Calculated properties

According to PBE, ordered Hf₀.₅Zr₀.₅N (space group C2/m) (R-3m order) (remark: doubtful: it includes the strain energy of another functional's geometry) has an energy per atom referenced to the C2 atomic arrangement of -7.879 meV/atom.

According to HSE06, HfAsI (space group P3m1) has a computed E_gap of 2.01 eV.

According to PBEsol, Mg3GaC (space group Pm-3m) has a formation enthalpy of 0.14 eV/atom.

At the PBE+U level, MnNi₃Cr₈O₁₆ (space group Pmm2) shows a formation enthalpy of -2.12 eV/atom.

According to PBE, thallium lead iodide (space group Pm3̄m) (on the lattice of CsPbI3) has a Poisson's ratio (Voigt–Reuss–Hill average) of 0.333, a polycrystalline longitudinal sound velocity of 1.996 km/s, a speed of sound (shear waves, polycrystal) of 0.999 km/s and an elastic Debye temperature θ_D of 89.01 K.

At the PBEsol level, Mn₂CoNiSb₂ (space group R3m) (at 6 GPa) shows a mean atomic volume of 15.4 Å³/atom.

At the WC level, GaAl3Sb2As2 (space group Pm) shows a computed E_gap of 0.27 eV.

According to PBE, Ta2Nb4AsP5 (space group Cm) (-1% uniaxial strain along [001]) has an a-axis length of 11.98 Å, a b lattice parameter of 3.365 Å, a unit-cell edge length c of 10.03 Å, a density ρ of 8.238 g/cc, a nearest-neighbor distance averaged over all atoms of 2.543 Å and a shortest P–neighbor distance in the first coordination shell of 2.533 Å.

According to PBEsol, Co₃PdB₂ (space group Fmm2) (+3% uniaxial strain along [001], other dimensions held) (remark: doubtful) has a strain energy per atom of 9.629 meV/atom.

At the r2SCAN level, Ag₅CuGe₂ (space group Pmm2) shows a D(E) averaged from about 0.2 eV below to about 0.2 eV above E_F of 0.260 states/eV per atom.

According to PET-OMat-S (machine-learned potential), willemite-II Si3N4 (space group I-43d) has a mean atomic volume of 9.8 Å³/atom. Experimentally, Si3N4 (P63/m) has a volume of 10.39 Å³/atom (200 K, diffraction).

At the HSE06@PBE level, a two-dimensional structure of zirconium disulfide (+4.8% uniaxial strain in its plane, at right angles to a shortest lattice vector) shows a conduction band minimum below the vacuum level of 4.76 eV.

At the PET-MAD-S 1.6 (machine-learned potential) level, Zn₃Hg₃Se₂Te₄ (space group P3m1) shows a compression modulus of 45 GPa.

At the PET-OMAD-S+D3(BJ) (machine-learned potential) level, In₄Al₂B₂Sb₃As₅ (space group Amm2) shows a formation enthalpy of 0.07 eV/atom.

At the PBEsol level, 4H-SiC (space group P63mc) (at 12 GPa) shows a lowest optical-branch frequency at the BZ center (negative for an imaginary mode) of 187.7 cm⁻¹ and an average high-frequency dielectric constant of 7.095. As measured, SiC (4H, P63mc) at ambient pressure has an electronic permittivity of 6.56 (in the basal plane).

According to PBE, ordered Cd₀.₅Zn₀.₅Te (space group P3m1) (-1% biaxial strain in the (0001) plane) has a conduction-band effective mass of 0.07 m0.

According to PBE, zinc-blende gallium nitride (space group F4̄3m) has a compression modulus of 171 GPa. Experimentally, GaN (wurtzite, P63mc) has a bulk modulus of 195 GPa.

According to PBE, CuPt-ordered GaP₀.₅As₀.₅ (space group R3m) has a mean atomic volume of 22.2 Å³/atom.

At the PBE level, Si3C2Sn (space group P3m1) (+2.4% biaxial strain in the (0001) plane) shows a D(E) averaged from about 0.2 eV below to about 0.2 eV above E_F of 0.056 states/eV per atom, a strain energy per atom of 11.88 meV/atom and an avg. in-plane stress (+ = tension) of 4.911 GPa.

According to LDA, fcc copper has a D(E) averaged from about 0.2 eV below to about 0.2 eV above E_F of 0.279 states/eV per atom, an average Fermi velocity of 11.49 10⁵ m/s, a shear modulus (VRH average) of 70.96 GPa, a Young's modulus (Voigt–Reuss–Hill average) of 190.6 GPa, a single-crystal elastic constant C11 of 247.9 GPa and a single-crystal elastic constant C12 of 179.3 GPa. In experiments on it, the shear modulus is 44 GPa (approximate value), the Young's modulus is 125 GPa (annealed), the C11 is 168 GPa (single crystal, 300 K) and the C12 is 121.4 GPa (single crystal, 300 K).

According to PBEsol, Ag3Cu3Al2 (space group R-3m) (-3.6% biaxial strain in the (0001) plane) has a strain perpendicular to the (0001) plane of 3.220 %.

According to PET-OMAD-S (machine-learned potential), δ-molybdenum mononitride (space group P6₃mc) (-0.5% biaxial strain in the (0001) plane) has a mean atomic volume of 9.8 Å³/atom. Experiment gives unstrained MoN (P63mc) a volume of 10.01 Å³/atom (diffraction).

According to rVV10, boron nitride (space group P6₃/mmc) (+3.6% biaxial strain in the (0001) plane) has a conduction-band effective mass of 0.55 m0.

According to HSE06@PBE, AlSe (space group C2/m) has a computed minimum direct energy gap of 2.812 eV.

At the LDA level, BaCaF2Cl2 (space group P4mm) (+0.8% uniaxial strain along [001]) (remark: without LO-TO splitting) shows an ω_max(Γ) of 322 cm⁻¹.

According to LDA, PtLiSi (space group F4̄3m) has a mean atomic volume of 14.9 Å³/atom.

According to PBE, WC₂ (space group P6₄22) has a mean atomic volume of 8.9 Å³/atom.

According to PBE, ordered ZrSi₁.₅Ge₀.₅C₂ (space group P3m1) has a computed E_gap of 0.00 eV.

According to PBE, Co (space group Fm-3m) (remark: doubtful) has an average Fermi velocity of 3.673 10⁵ m/s.

At the PW91 level, TaNbRu6 (space group P4/mmm) (+0.75% uniaxial strain along [100]) shows a D(E) averaged from about 0.2 eV below to about 0.2 eV above E_F of 1.166 states/eV per atom.

At the PBE level, CuCo₄AlSe₈ (space group F4̄3m) (-1% uniaxial strain along [111]) (remark: doubtful: the gap is so narrow that the bands may be inverted) shows a directional harmonic mean hole mass ⟨1/m_h*⟩⁻¹ of 0.718 m0.

According to PET-OMAD-S (machine-learned potential), GeSiN₂O (space group Cc) has a mean atomic volume of 12.9 Å³/atom.